DFT results

We ran DFT-LDA on orthorhombic BAl3P3As (Pmm2, #25) (remark: without LO-TO splitting) and found that its highest optical phonon frequency at Γ is 626 cm⁻¹.

We ran r²SCAN on hexagonal ScPt2Zn3 (P6/mmm, #191) and found that its enthalpy of formation is -0.73 eV per atom.

We ran GGA-PBEsol on rhombohedral ordered Cd0.4Mg0.6S0.6Se0.4 (R3m, #160) and found that its Debye temperature from elastic constants is 242.2 K.

We ran HSE on high-temperature hexagonal BaAl2O4 (+1.5% uniaxial strain parallel to [0001]) and found that its computed energy band gap is 5.63 eV. Experiment gives unstrained BaAl2O4 (P63) a band gap of 5.8 eV (approximate).

We ran r²SCAN on rhombohedral YZrPSe (R3m, #160) and found that its (ρλ)_ab is 35.30 10⁻¹⁶ Ω m² and its ρλ along the c-axis is 91.53 10⁻¹⁶ Ω m².

We ran N12 on zinc-blende HgSe (F-43m) (-1% uniaxial strain along [111]) and found that its average volume per atom is 29.5 Å³/atom. As measured, unstrained HgSe (F-43m) has a volume of 27.98 Å³/atom (diffraction).

When rhombohedral Sr2PtZn (R3m, #160) is calculated with GGA-PBEsol, the mean ρ_0 × λ over crystal directions is 21.41 10⁻¹⁶ Ω m², the (ρλ)_ab is 21.68 10⁻¹⁶ Ω m², the ρλ along the c-axis is 20.90 10⁻¹⁶ Ω m², the polycrystalline Poisson's ratio ν (Hill average) is 0.328, the polycrystalline longitudinal sound velocity is 2.697 km s⁻¹ and the speed of sound (shear waves, polycrystal) is 1.363 km s⁻¹.

We ran DFT-LDA on tetragonal TaP (I4_1md, #109) (under biaxial strain of +1.6% in the (001) plane) (remark: without LO-TO splitting) and found that its highest optical phonon frequency at Γ is 408 cm⁻¹. Experimentally, unstrained TaP (I41md) has a highest zone-centre phonon of 411 cm⁻¹ (single crystal, Raman at room temperature).

We ran r²SCAN on SrCO3 (C2/m) and found that its average volume per atom is 13.5 Å³/atom. Measurements on SrCO3 (Pnma) find a volume of 12.76 Å³/atom (diffraction).

When monoclinic MgZn2Hg3Se4Te2 (Cm, #8) is calculated with GGA-PBEsol, the enthalpy of formation is -0.46 eV per atom.

When trigonal In3Al3PSb5 (P3m1, #156) is calculated with GGA-PBEsol, the incompressibility is 51 GPa.

When tetragonal TaIrPtNi (I-4m2, #119) is calculated with HSE (remark: doubtful: it includes the strain energy of another functional's geometry), the enthalpy of formation is -0.66 eV per atom.

When tetragonal RbCdPO4 (I-4, #82) is calculated with optB88-vdW, the average volume per atom is 19.1 Å³/atom.

When monoclinic Cs2Li2SnO4 (C2/m, #12) (fixed Rb2Li2SnO4 cell) is calculated with GGA-PBEsol, the low-frequency dielectric constant is 10.9.

We ran HSE06+D3(BJ) on ZnAsSe2S (P-1) and found that its enthalpy of formation is -0.31 eV per atom.

We ran PET-OMAD-S (machine-learned potential) on tetragonal PbGe2Si5 (I-42m, #121) and found that its lowest ω_opt(Γ) (< 0 if imaginary) is 70.13 cm⁻¹.

When cubic HfPdGe (F-43m, #216) is calculated with DFT-LDA, the lowest ω_opt(Γ) (< 0 if imaginary) is 176.4 cm⁻¹.

We ran r2SCAN+D3(BJ) on PN2F5 (P1) (at 1.5 GPa) (remark: without LO-TO splitting) and found that its highest optical phonon frequency at Γ is 2420 cm⁻¹.

When Sr2SnI6 (C2/m) is calculated with DFT-LDA, the computed energy band gap is 2.26 eV.

When orthorhombic GaTaO4 (Cmmm, #65) is calculated with DFT-LDA, the speed of sound (shear waves, polycrystal) is 3.512 km s⁻¹ and the Debye temperature from elastic constants is 530.9 K.

We ran DD-RSH-CAM on Ge2ZrTiO8 (Cmm2) and found that its computed energy band gap is 4.98 eV.

When monoclinic Al4N3P (Pm, #6) is calculated with HSE, the computed lowest direct bandgap is 1.431 eV.

We ran HSE06+BSE on B1 AlN (+2.4% shear, axes [110] and [001]) and found that its BSE refractive index at 589 nm is 2.385. Experiment gives unstrained AlN (wurtzite, P63mc) a refractive index of 2.15 (300 K, infrared).

We ran r²SCAN on cubic ScCo4Zn (F-43m, #216) (+1.5% uniaxial strain parallel to [111]) and found that its average volume per atom is 12.9 Å³/atom.